Computed values

| Formula | Space group | System | measured | Method | Atomic volume [A^3/atom] |
|---|---|---|---|---|---|
| Mg2MoN3 | C2/m, #12 | - | - | r2SCAN meta-GGA | 10 |
| Lu2NiSn6 | Cmmm | - | volume 23.24 Å³/atom (diffraction) | r2SCAN meta-GGA | 23 |
| Mg2Ta2W4Ru3 | I4/mmm, #139 | - | - | r2SCAN meta-GGA | 16 |
| Sc6Hf2N7 | P3m1, #156 | - | - | r2SCAN meta-GGA | 12 |
| MoTe2O7 | Pmn2_1, #31 | - | MoTe2O7 (P21/c): volume 14.51 Å³/atom (diffraction) | r2SCAN+rVV10 | 15 |
| Mg4Hf4Zr8N16H | I4mm, #107 | - | - | r2SCAN meta-GGA | 11 |
| Pd2IrSbTe2 | Pnma, #62 | - | - | r2SCAN meta-GGA | 21 |
| Cs4Li4Cu2Ga2Se5S3 | C2, #5 | - | - | HSEsol | 24 |
| MnHf3Se7 | R-3 | - | - | r2SCAN+rVV10 | 25 |
| NaLiCdSiSe4 | Pc | - | - | r2SCAN+rVV10 | 26 |
| KNiGa4Ge2 | P4/mmm, #123 | - | - | r2SCAN meta-GGA | 19 |
| K2Mo3O10 | C2/c, #15 | - | volume 16.02 Å³/atom (diffraction) | r2SCAN meta-GGA | 16 |
| W2Fe2GaSb | I-42d | - | - | r2SCAN+rVV10 | 16 |
| InAlTe2 | P6_3mc, #186 | - | - | r2SCAN+rVV10 | 33 |
| KGaS2 | I-42d | - | - | r2SCAN+rVV10 | 25 |
| Cu3Ge2Ta2O12 | Pn-3, #201 | - | - | r2SCAN+U | 10 |
| Sc2Hf5Nb3C10 | R-3m, #166 | - | - | r2SCAN meta-GGA | 12 |
| Zr2Sn | P-62m, #189 | - | - | r2SCAN meta-GGA | 23 |
| Ir4Si | Cmmm | - | - | r2SCAN meta-GGA | 15 |
| Li2BiTaO6 | Pc, #7 | - | - | r2SCAN+rVV10 | 11 |
| Co10Ge3Si7 | P2_1, #4 | - | - | r2SCAN meta-GGA | 11 |
| SrBiSe2 | R-3m, #166 | - | - | r2SCAN+rVV10 | 29 |
| RaNbO3 | Amm2, #38 | spin-paired calculation | - | r2SCAN+rVV10 | 14 |
| TiRu3Al2 | P-3m1, #164 | - | - | revTPSS | 14 |
| BaNH | Pnna | - | - | HSE06 hybrid DFT | 17 |
| TaNb3N4 | P-6, #174 | - | - | r2SCAN meta-GGA | 11 |
| CdBi2 | Pnnm, #58 | - | - | r2SCAN+rVV10 | 30 |
| YBiO4 | P2/c, #13 | - | - | r2SCAN+rVV10 | 13 |
| Zn5Ga3Al2As5S5 | Pmm2 | - | - | r2SCAN meta-GGA | 21 |
| KCu2Au3 | P6/mmm, #191 | - | - | r2SCAN+rVV10 | 19 |
| CaGa2O(BO3)2 | R-3c, #167 | - | - | r2SCAN meta-GGA | 14 |
| YAlGeTe | P-3m1 | - | - | r2SCAN+rVV10 | 26 |